ordered Si0.5Sn0.5 [P-6m2]; hybrid DFT (HSE06) (remark: doubtful: the step to a band edge, which was taken from another method's bands, may not hold here); calculated direct gap Eg,dir: 0.587 eV
wurtzite InP [P63mc]; HSE06@PBE; calculated direct gap Eg,dir: 1.299 eV; vs observed: InP (P63mc): band gap = 1.42 eV (nanostructure, 300 K, photoluminescence)